DFT results

* triclinic Mg2Cd4SeS3Te2 in P1: PET-OMAD-S (machine-learned potential) atomic volume 28 Å3/atom
* stannite Cu2ZnSiTe4 in I-42m, at 1.5 GPa: HSE atomic volume 26 Å3/atom
* rhombohedral In2GaAl2Sb5 in R3m, external pressure of 2 GPa: GAM (remark: doubtful: the result may have an error that comes from the set-up or the analysis) lowest zone-center optical phonon frequency (negative if imaginary) 26.31 cm⁻¹
* tetragonal Cs2CaMgBi2 in P-4m2: r²SCAN formation energy per atom -0.8 eV atom⁻¹
* rhombohedral Mg2Hg2ZnSe5 in R3m: GGA-PBEsol formation energy per atom -0.7 eV atom⁻¹
* AsPTe3 in P2/m: PET-MAD-S 1.6+D3(BJ) (machine-learned potential) formation energy per atom 0.1 eV atom⁻¹
* trigonal W3MoS2Se6 in P3m1, +1.5% (0001) biaxial strain: DFT-LDA theoretical electronic band gap 0.3 eV
* Co8RhPt in P4/m: GAM atomic volume 12 Å3/atom
* TeO3 in R-3c, -1.2% biaxial strain in the (0001) plane: MN12-SX theoretical smallest direct gap 3.309 eV
* hexagonal LaCu2Ga3 in P6/mmm, +0.8% (10-10) biaxial strain: r²SCAN c-axis length 4.136 Å, mass density 7.540 g cm⁻³, avg. NN distance r_NN 2.673 Å, minimum first-shell coordination distance d_min of Cu 2.575 Å, longest Cu–X distance (X = first-shell neighbor) 2.598 Å, (10-10) out-of-plane strain -0.619 %
* PtNiCuAl3 in P4mm: r²SCAN mass density 8.454 g cm⁻³, avg. NN distance r_NN 2.545 Å, lattice parameter a 2.979 Å, c-axis length 8.816 Å, mean bond length between the Pt site and its 14 nearest neighbours 2.783 Å
* NbZn2Ga in P4/mmm, -2.25% uniaxial strain along [100], other dimensions held: r²SCAN lowest zone-center optical phonon frequency (negative if imaginary) 151.2 cm⁻¹
* tetragonal Ni4Ag4Ge in I4/mmm: BLYP mean density of states in a window of roughly ±0.2 eV centred on E_F 0.917 states/eV per atom, spin polarisation in the vicinity of the Fermi level -36.77 %, highest spin moment of any atom 0.219 μ_B
* Lu2Si2O7 in C2/m, at 12 GPa: GGA-PBEsol static dielectric constant ε_0 9
* rhombohedral K3Ag3Bi2 in R-3m: MACE-MPA-0 (machine-learned potential) lowest zone-center optical phonon frequency (negative if imaginary) 48.05 cm⁻¹
* trigonal Hf2CN4 in P-3m1: BEEF-vdW (remark: without LO-TO splitting) highest phonon wavenumber at q = 0 (without LO–TO splitting) 2090 cm⁻¹
* AuIrSe2 in R-3m: LC-ωPBE atomic volume 21 Å3/atom
* NiWO4 in P2/c, -0.75% biaxial strain in the (010) plane: HSE (remark: not the ground state) theoretical electronic band gap 3.6 eV; vs experiment: unstrained NiWO4 (wolframite, P2/c): band gap 2.97 eV
* trigonal Ti5MoC3N3 in P3m1: AM05 theoretical electronic band gap 0.0 eV
* tetragonal Cu2HgPbS4 in I-42m: HSE atomic volume 22 Å3/atom
* hexagonal NiWP2 in P6_3/mmc: HSE formation energy per atom -0.5 eV atom⁻¹
* ReO3-type tungsten trioxide, +1.2% (111) biaxial strain: r²SCAN (remark: without LO-TO splitting) highest phonon wavenumber at q = 0 (without LO–TO splitting) 574 cm⁻¹
* wurtzite cadmium selenide, +1.5% [11-20] uniaxial strain: TPSSh theoretical electronic band gap 1.4 eV; vs experiment: unstrained CdSe (hexagonal, P63mc): band gap 1.74 eV
* Fe3Ge in Fm-3m, +1.2% uniaxial strain along [111]: GGA-PBEsol atomic volume 11 Å3/atom; vs experiment: unstrained Fe3Ge (P63/mmc): volume 12.21 Å³/atom (diffraction)
* rhombohedral Cu2MoBr6 in R-3: HSE06+D3(BJ) (remark: without LO-TO splitting) highest phonon wavenumber at q = 0 (without LO–TO splitting) 234 cm⁻¹
* tetragonal AgAl3P2Se2 in P-4m2: GGA-PBEsol (remark: doubtful) direction-averaged optical dielectric constant 7.776, average κ_L at 300 K 2.681 W m-1 K-1, in-plane (⊥ c) lattice thermal conductivity at 300 K 3.605 W m-1 K-1, c-axis κ_lat at 300 K 0.833 W m-1 K-1, orientation-averaged phonon thermal conductivity at 300 K for isotopically pure material 2.703 W m-1 K-1, polarization-averaged long-wavelength refractive index 2.788
* rhombohedral ordered Ge0.125Si0.875 in R3: r²SCAN mean density of states in a window of roughly ±0.2 eV centred on E_F 0.055 states/eV per atom
* Ba4BiTeSBr in I-4m2: GGA-PBEsol formation energy per atom -1.7 eV atom⁻¹
* triclinic MgGa2SeSTe2 in P1: GGA-PBEsol formation energy per atom -0.6 eV atom⁻¹
* Heusler Co2FeSi, +1.5% (001) biaxial strain: r²SCAN+SOC magnetic moment 1.5 Bohr magnetons per atom; vs experiment: unstrained Co2FeSi (Heusler L2_1, Fm-3m): saturation moment per atom 1.5 μB (low temperature magnetometry)
* hexagonal ordered Sn0.25Si0.75 in P-6m2: DFT-LDA mean density of states in a window of roughly ±0.2 eV centred on E_F 0.116 states/eV per atom
* rock-salt vanadium carbide in Fm-3m, +1.12% [110]/[001] shear strain: DFT-LDA mean density of states in a window of roughly ±0.2 eV centred on E_F 0.546 states/eV per atom, average electron speed at the Fermi level 4.777 10⁵ m/s